| compound | space group | system | method | remark | result | experiment |
|---|---|---|---|---|---|---|
| NbRb2SeBr5 | I4mm, tetragonal | - | DFT (r2SCAN) | - | density 4.118 g/cm³; mean distance to the nearest neighbour 2.801 Å; lattice constant a 7.450 Å; lattice constant c 10.79 Å; mean distance from Br to its nearest neighbour 2.622 Å | - |
| epsilon-InSe | - | - | r²SCAN+D3(BJ) | - | lattice constant a 4.023 Å; lattice constant c 16.88 Å; density 5.441 g/cm³; mean distance to the nearest neighbour 2.645 Å; shortest distance from In to its first shell of neighbours 2.644 Å; longest distance from In to its first shell of neighbours 2.786 Å | a = 4.005, c = 16.64 Å (X-ray diffraction); InSe (phase not stated): density 5.55 g/cm³ |
| BiLuO4 | P2/c, monoclinic | - | AM05 | doubtful | formation energy -1.97 eV/atom | - |
| HfMnO3 | R-3, rhombohedral | - | DFT (r2SCAN) | - | net magnetic moment 0.00 μB/atom | - |
| Co2CaSiGe | Fmm2, orthorhombic | - | SevenNet-l3i5 (machine-learned potential) | - | volume 15.6 Å³/atom | - |
| Mn4TiSc | F-43m, cubic | biaxially strained by -3% in the (111) plane | DFT (r2SCAN) | doubtful | density of states within about 0.2 eV of the Fermi level 0.755 states/eV per atom; spin polarisation near the Fermi level 37.61 %; largest spin moment on one atom 2.782 μB; energy relative to the unstrained cell 6.051 meV/atom; mean in-plane stress, positive in tension -4.215 GPa | - |
| Mg2SiO4 | Fd-3m, cubic | biaxially strained by -3.6% in the (001) plane | optB88-vdW | - | volume 9.2 Å³/atom | unstrained Mg2SiO4 (Fd-3m): volume 9.36 Å³/atom (diffraction) |
| Pd7Zn | Fm-3m | - | GFN1-xTB (tight binding) | - | longitudinal speed of sound in a polycrystal 3.621 km/s; transverse speed of sound in a polycrystal 1.081 km/s; elastic Debye temperature 146.7 K | - |